Simulation summary

crystal  symmetry  case  functional  remark  result  measured
ScSi2TaO8  I-4  neutral Si vacancy (site 1 of 2), 48-atom cell  HSE06  -  calculated widest band gap in the vicinity of the Fermi level 2.814 eV; calculated E_LUMO − E_HOMO 2.814 eV; total spin moment ms of the cell 4 μB; highest spin moment of any atom 0.817 μB  -
LaGe2TaO8  I-4  Sr substituting for La, 1 in 4  r²SCAN+D3(BJ)  doubtful: the moment doesn't fit the electron count, so bands are partly filled on this k-mesh  calculated widest band gap in the vicinity of the Fermi level 3.700 eV; calculated E_LUMO − E_HOMO 0.000 eV  -
ordered In0.375Ga0.625Se0.625S0.375  P3m1, #156  -  HSE06+D3(BJ)  -  calculated widest band gap in the vicinity of the Fermi level 1.639 eV; calculated E_LUMO − E_HOMO 1.639 eV  -
chalcopyrite ZnSiAs2  I-42d, #122  -  LDA  -  calculated widest band gap in the vicinity of the Fermi level 0.935 eV; calculated E_LUMO − E_HOMO 0.935 eV  band gap 1.7 eV (chalcopyrite, 298 K)
Na2LaYSe4  P2/m, #10  -  ωB97X  -  calculated widest band gap in the vicinity of the Fermi level 7.374 eV; calculated E_LUMO − E_HOMO 7.374 eV  -
TlIn5S6  P21/m, #11  -  PBEsol  -  calculated widest band gap in the vicinity of the Fermi level 0.872 eV; calculated E_LUMO − E_HOMO 0.872 eV  -
Ga3Al4N7  R3m, #160  -  GW (G0W0@r²SCAN)  -  calculated widest band gap in the vicinity of the Fermi level 4.395 eV; calculated E_LUMO − E_HOMO 4.395 eV  -
CsAg3Se2  C2/m, #12  -  HSE06  -  calculated widest band gap in the vicinity of the Fermi level 0.988 eV; calculated E_LUMO − E_HOMO 0.988 eV  -
wurtzite-derived Zn3MoN4  -  tantalum substitutional on molybdenum (Ta(Mo)), 1 in 4  r²SCAN+rVV10+SOC  -  calculated widest band gap in the vicinity of the Fermi level 2.443 eV; calculated E_LUMO − E_HOMO 0.000 eV  -
K2CuBr3  Pnma, #62  -  optB88-vdW  -  calculated widest band gap in the vicinity of the Fermi level 2.281 eV; calculated E_LUMO − E_HOMO 2.281 eV  -
ferroelectric LiNbO3  R3c, #161  zinc substitutional on niobium (Zn(Nb)), 1 in 8  B3PW91  doubtful  calculated widest band gap in the vicinity of the Fermi level 2.320 eV  undoped LiNbO3 (R3c): band gap 3.95 eV (optical absorption)
ordered Hg0.5Zn0.5S  P-4m2, #115  -  HSE06  -  calculated widest band gap in the vicinity of the Fermi level 1.542 eV; calculated E_LUMO − E_HOMO 1.542 eV  -